Simulation summary

- Ba3Au3Zn [C2/m, monoclinic]: DFT (r2SCAN) volume 31 Å³/atom
- Ba5Zn6 [Cmmm, orthorhombic]: r2SCAN+rVV10 net moment 0.0 μB/atom
- Ba3Sb4 [Fdd2, orthorhombic]: r2SCAN+rVV10 volume 40 Å³/atom
- N2SeS2O2(2 0 -1) surface [C2/c, monoclinic]: r2SCAN+rVV10 surface energy 0.2 J/m2
- TiRhSn(3 1 1) surface [F-43m, cubic]: DFT (r2SCAN) surface energy 1.3 J/m2
- Pt3SnC32S16F48 [P-1, triclinic], no spin: r2SCAN+D4 density 2.87 g/cm³
- Mg6Pt5Cu(0 0 1) surface [P2/m, monoclinic], slab: large: RPBE adsorption energy of H by RPBE -0.31 eV, adsorption energy of OH by RPBE -0.70 eV, adsorption energy of H less that of OH by RPBE 0.39 eV
- SrV2O5 [Pmmn, orthorhombic], double counting: following, kelvin: 600: r2SCAN+DMFT at 600 K, paramagnetic paramagnet's largest lasting local moment along one axis by DMFT 0.99 μB
- Sr3InO(1 0 0) surface [Pm-3m, cubic]: RPBE adsorption energy of whole N2 in RPBE -0.25 eV
- Cu24Al7Bi [Imm2, orthorhombic]: DFT (r2SCAN) shear modulus 51 GPa, Young's modulus 136 GPa
- Ti4Ge3Si [P21/m, monoclinic]: DFT (PBEsol) energy of formation -0.7 eV/atom
- Bi4Te5S [Cm], (010) surface: the study of adsorption in HSE06 (starting from r2SCAN+rVV10's structures) adsorption energy of CO by HSE06 -0.05 eV
- wurtzite-stannite Cu2ZnGeS4 [Pmn21, orthorhombic]: HSE06+D3 net moment 0.0 μB/atom
- ReNi2 [Immm, orthorhombic]: DFT (r2SCAN) elongation of the equilibrium shape 1.001, flatness of the equilibrium shape 1.02, mean surface energy of the equilibrium shape 2.75 J/m², formation energy of a 5 nm particle 0.269 eV per atom, sphericity of the equilibrium shape 0.93
- wolframite-type ZnWO4: r2SCAN+U+rVV10 calculated band gap 3.4 eV
- SrCu2Al9(1 1 2) surface [I41/amd, tetragonal]: DFT (r2SCAN) work function 3.9 eV
- Cu2ZnSiSeS3 [P1]: DFT (r2SCAN) volume 19 Å³/atom
- ScMnGe [P-62m, hexagonal]: DFT (r2SCAN) largest atomic moment 3.55 μB, magnetisation 0.00 T, size of the spin polarisation at Fermi level 0.00 %, lead of parallel spins over the best other order -54 meV per magnetic atom
- ScCo47Ga16 [Fmm2, orthorhombic]: DFT (r2SCAN) energy of formation -0.1 eV/atom
- PrThCo4 [Pmmm]: DFT (r2SCAN) bulk modulus 104 GPa
- BaMg3Ga [P21/m, monoclinic]: DFT (r2SCAN) shear modulus 19 GPa, Young's modulus 46 GPa
- Y16SiC7S8 [P-1]: hybrid DFT (HSE06) energy of formation -1.4 eV/atom
- Zr2ZnAl3 [R-3m, rhombohedral]: DFT (r2SCAN) energy of formation -0.6 eV/atom
- BiSiTe3 [R-3, rhombohedral]: HSE06+D3 calculated least direct gap 1.07 eV, calculated band gap with spin-orbit coupling 0.17 eV, density 6.63 g/cm³, energy above competing phases -39 meV/atom; vs measured: band gap = 0.25 eV (infrared absorption edge)